Crystal	Space group	experiment	Method	Remark	Result
SrCu2RhN3	Pm	-	DFT (r2SCAN)	the magnetic order is undecided	maximum local magnetic moment 0.10 μ_B; magnetization 0.02 T; absolute spin polarisation at the Fermi level 19 %
lithium barium nickel nitride LiBa₃Ni₂N₃	Cccm	-	DFT (r2SCAN)	the magnetic order is undecided	maximum local magnetic moment 0.65 μ_B; magnetization 0.12 T; absolute spin polarisation at the Fermi level 18 %; ferromagnetic stabilization energy relative to the lowest competing magnetic order 0.0 meV per magnetic atom
Co-Ir-Al compound Co₂IrAl₄	I4/mmm	-	DFT (r2SCAN)	-	maximum local magnetic moment 0.67 μ_B; magnetization 0.00 T; absolute spin polarisation at the Fermi level 0.00 %; ferromagnetic stabilization energy relative to the lowest competing magnetic order -21.1 meV per magnetic atom
TiNbF6	P-1	-	r²SCAN+U	-	maximum local magnetic moment 0.94 μ_B; magnetization 0.27 T; ferromagnetic stabilization energy relative to the lowest competing magnetic order 10 meV per magnetic atom
gold iridium oxide Au₂IrO₃	P2	-	DFT (r2SCAN)	the magnetic order is undecided	maximum local magnetic moment 0.18 μ_B; magnetization 0.00 T; absolute spin polarisation at the Fermi level 0.00 %; ferromagnetic stabilization energy relative to the lowest competing magnetic order -2 meV per magnetic atom
nickel molybdenum oxide Ni₂Mo₃O₈	P6₃mc	ordered moment 1.1 μB (hexagonal, polar honeycomb M2Mo3O8 type, single crystal, for Ni, 2 K, single-crystal neutron diffraction)	r²SCAN+U	the magnetic order is undecided	maximum local magnetic moment 1.70 μ_B; magnetization 0.33 T; ferromagnetic stabilization energy relative to the lowest competing magnetic order -1 meV per magnetic atom
MgCoC	P2/m	-	DFT (r2SCAN)	the magnetic order is undecided	maximum local magnetic moment 1.95 μ_B; magnetization 0.47 T; absolute spin polarisation at the Fermi level 40 %; ferromagnetic stabilization energy relative to the lowest competing magnetic order 0.0 meV per magnetic atom
NiSiBO₄	I4̄	-	r²SCAN+U	-	maximum local magnetic moment 0.93 μ_B; magnetization 0.17 T; ferromagnetic stabilization energy relative to the lowest competing magnetic order 1 meV per magnetic atom
strontium bismuth iron oxide Sr₂BiFeO₆	P2₁/m	-	r²SCAN+U	-	maximum local magnetic moment 3.96 μ_B; magnetization 0.00 T; ferromagnetic stabilization energy relative to the lowest competing magnetic order -129 meV per magnetic atom
Al₁₂ScNi₇Be₂NaO₃₆	P6̄	-	DFT (r2SCAN)	the magnetic order is undecided	maximum local magnetic moment 1.99 μ_B; magnetization 0.09 T; ferromagnetic stabilization energy relative to the lowest competing magnetic order 0.0 meV per magnetic atom
NdCuMnTe3	Cmcm	-	DFT (r2SCAN)	4f moments left out	maximum local magnetic moment 4.44 μ_B; magnetization 0.00 T; ferromagnetic stabilization energy relative to the lowest competing magnetic order -14 meV per magnetic atom
nickel palladium tin oxide Ni₂PdSnO₅	P1	-	r²SCAN+U+rVV10	-	maximum local magnetic moment 1.67 μ_B; magnetization 0.10 T; absolute spin polarisation at the Fermi level 67 %; ferromagnetic stabilization energy relative to the lowest competing magnetic order -74 meV per magnetic atom
Mn₉Li₂GeO₁₂	P3m1	-	r²SCAN+U	-	maximum local magnetic moment 3.94 μ_B; magnetization 0.00 T; ferromagnetic stabilization energy relative to the lowest competing magnetic order -143 meV per magnetic atom
cadmium iridium oxide Cd₃IrO₆	Ia3̄	-	hybrid DFT (HSE06)	-	maximum local magnetic moment 1.21 μ_B; magnetization 0.00 T; ferromagnetic stabilization energy relative to the lowest competing magnetic order -57 meV per magnetic atom
magnesium tungsten oxide MgW₃O₈	P2/m	-	r²SCAN+U	the magnetic order is undecided	maximum local magnetic moment 0.96 μ_B; magnetization 0.34 T
manganese ruthenium copper arsenide MnRuCu₃As	Pm	-	DFT (r2SCAN)	the magnetic order is undecided	maximum local magnetic moment 3.97 μ_B; magnetization 0.60 T; absolute spin polarisation at the Fermi level 17 %; ferromagnetic stabilization energy relative to the lowest competing magnetic order 0.0 meV per magnetic atom